At the r2SCAN+D3(BJ) level, 2H-tantalum disulphide (uniaxial strain ε = +3% along [11-20]) shows a unit-cell parameter c of 12.07 angstrom, a density of 6.933 g/cm3, a mean nearest-neighbor separation of 2.454 angstrom, a shortest S–neighbor distance in the first coordination shell of 2.454 angstrom, a distance from sulfur to the furthest atom in its first coordination sphere of 2.485 angstrom and a ⟨ε⊥⟩ of -0.672 %. In experiments on unstrained TaS2 (P63/mmc), a = 3.315, c = 12.06 Å (powder XRD). In experiments on unstrained TaS2 (hexagonal, P63/mmc), the density is 6.86 g/cm³.

According to rVV10, xenon(II) fluoride in I4/mmm (remark: without LO-TO splitting) has a highest-frequency Γ mode without LO–TO splitting of 451 cm^-1.

According to DFT (r2SCAN), Sr2As2O2TeSe2 in C2/m has a density of 4.959 g/cm3, a mean nearest-neighbor separation of 2.269 angstrom, a unit cell dimension a of 13.23 angstrom, a lattice constant b of 3.972 angstrom, a unit-cell parameter c of 9.768 angstrom and a conventional unit cell angle β of 123.0 deg.

According to DFT (PBEsol), HgPb3S4 in P-43m has a largest normal-mode wavenumber at the simulation cell's Brillouin-zone center of 251.4 cm^-1.

At the PET-OMat-S (machine-learned potential) level, Sr3Ca3Pt3Ag2Au in C2 shows a volume of 27 Å³/atom.

According to HSE12, MoSi2-type Cr2Al (uniaxial strain ε = +2% along [100]) has a theoretical band gap of 0.0 eV.

At the DFT (r2SCAN) level, ordered Mg0.5Zn0.5Se0.75S0.25 in C2 shows a density of 3.945 g/cm3, a mean nearest-neighbor separation of 2.421 angstrom, a unit cell dimension a of 12.76 angstrom, a lattice constant b of 5.746 angstrom, a unit-cell parameter c of 5.755 angstrom and a conventional unit cell angle β of 116.5 deg.

According to MACE-MPA-0 (machine-learned potential), AgReO4 in I-4 has a C44 of 6.25 GPa, a Poisson's ratio (Hill) of 0.330, a longitudinal acoustic velocity (polycrystalline average) of 2.442 km/s, a transverse sound velocity vt of the polycrystalline aggregate of 1.231 km/s and a Debye temperature from elastic constants of 127.5 K.

At the DFT-LDA level, BaCdH2O2At2 in Cm shows a directional harmonic mean hole mass ⟨1/mh*⟩⁻¹ of 0.958 m_0.

At the DFT (PBEsol) level, VMnRu2 in P4/mmm shows a lowest zone-center optical phonon frequency (negative if imaginary) of 103.9 cm^-1.

At the AM05 level, BaZnO2 in Cmcm (+2% biaxial strain in the (010) plane) shows a volume of 16 Å³/atom. As measured, unstrained BaZnO2 (P3121) has a volume of 16.84 Å³/atom (diffraction).

According to SevenNet-0 (machine-learned potential), Ti3SiGe4 in Amm2 (keeping the Sn3SiGe4 lattice) has a lowest zone-center optical phonon frequency (negative if imaginary) of 15.50 cm^-1.

According to DFT (PBEsol), NaAgCdSnS4 in I-4 has a lowest zone-center optical phonon frequency (negative if imaginary) of 42.01 cm^-1.

At the v2-sregTM level, Gd3RbNa2S6 in C2/m shows a maximum local spin moment of 6.794 μ_B.

According to DFT (r2SCAN), TiNbSnC in P-6m2 has an E_f of -0.7 eV atom⁻¹.

According to TM, Hf2ZrVN4 in Pmmm (on the lattice of Hf2ZrTiN4) has a magnetization M of 0.2 μB per atom.

According to DFT-LDA, RuRh3 in P-6m2 has a theoretical band gap of 0.0 eV.

At the DFT (PBEsol) level, LiTi2C in R3m shows a N(E) within ~0.2 eV of EF of 0.879 states/eV per atom, an average Fermi velocity of 1.992 10⁵ m/s, a Hill-averaged shear modulus GH of 34.71 GPa, a Hill Young's modulus EH of 89.37 GPa, a C11 of 210.0 GPa and a C12 of 65.16 GPa.

According to optB86b-vdW, ScZr2 in I4/mmm has a volume of 23 Å³/atom.

According to DFT (PBEsol), Ti6PdSb in Pm-3 has a resistivity ρ at 300 K of 74 μΩ cm.

According to DFT (PBEsol), TaCuZn2 in P4/mmm has a Debye temperature from elastic constants of 343.4 K.

According to GAM, BaSn2 in P-3m1 has a lowest zone-center optical phonon frequency (negative if imaginary) of 68.67 cm^-1.

At the DD-r2SCANH level, CsCaCO3F in P-6m2 shows a theoretical minimum direct band gap of 8.497 eV.

According to DFT (r2SCAN), AgCu3Ga2 in P3m1 has a (ρλ)_c of 9.987 10⁻¹⁶ Ω m².

At the DFT (PBEsol) level, Ca2BiSb2 in Immm ((100) in-plane biaxial strain of +2.4%) (remark: without LO-TO splitting) shows a highest-frequency Γ mode without LO–TO splitting of 178 cm^-1.

At the hybrid DFT (HSE06) level, Ba2LaRuO6 in R-3 (uniaxial strain ε = +2% along [11-20]) (remark: not the ground state) shows a lowest zone-center optical phonon frequency (negative if imaginary) of 34.49 cm^-1.

According to hybrid DFT (HSE06), zinc blende aluminum monophosphide ((111) in-plane biaxial strain of -2.4%) has a theoretical band gap of 2.1 eV. Experimentally, unstrained AlP (F-43m) has a band gap of 2.45 eV (300 K, indirect absorption edge).

At the hybrid DFT (HSE06) level, Ba4Hg2BiAsSb2 in Pm shows a volume of 37 Å³/atom.

According to GFN1-xTB (tight binding), Ga7P2As3Sb2 in R3m (remark: without LO-TO splitting) has a highest-frequency Γ mode without LO–TO splitting of 319 cm^-1.

According to hybrid DFT (HSE06), Rb2AsI5 in I4mm has a theoretical band gap of 2.7 eV.

According to hybrid DFT (HSE06), PbCd5Te6 in R3 has a theoretical band gap of 1.1 eV.

At the PET-OMat-S (machine-learned potential) level, CuNiP in P4/nmm (remark: without LO-TO splitting) shows a highest-frequency Γ mode without LO–TO splitting of 392 cm^-1.